According to HSE06 hybrid DFT, Ir5Au [P4/mmm] (remark: doubtful: it includes the strain energy of another functional's geometry) has an E_form of 0.16 eV/atom. According to BLYP, MnNi₅Zn₆ [Immm] (remark: doubtful: it includes the strain energy of another functional's geometry) has an E_form of -0.10 eV/atom. At the PET-OMat-S (machine-learned potential) level, InSnAs [I4mm] shows an E_form of 0.06 eV/atom. According to AM05, ScInO3 [R-3] has an E_form of -2.45 eV/atom. At the GAM level, TaNb₂W₄Cu [R3̄m] shows an E_form of 0.21 eV/atom. At the MACE-MPA-0+D3(BJ) (machine-learned potential) level, CaSi2O5 [Cmcm] shows an E_form of -2.92 eV/atom. Experimentally, CaSi2O5 (P-1) has a formation enthalpy of -2483 kJ/mol (by high-temperature oxide melt calorimetry). At the DFT (PBEsol) level, ScMnGe [Pnma] shows an E_form of -0.59 eV/atom. According to DFT (PBEsol), Hf₂NiAl₃ [R3̄m] has an E_form of -0.54 eV/atom. According to DFT-LDA, Co₅Ni [Cmmm] (remark: doubtful: it includes the strain energy of another functional's geometry) has an E_form of 0.02 eV/atom. At the BEEF-vdW level, MgVIr₄Ga₂ [P4/mmm] shows an E_form of -0.45 eV/atom. At the MACE-MPA-0 (machine-learned potential) level, D0a Cu₃Ti shows an E_form of -0.10 eV/atom. According to r2SCAN+rVV10+SOC, GeBi₂S₂Te₂ [Imm2] has an E_form of -0.14 eV/atom.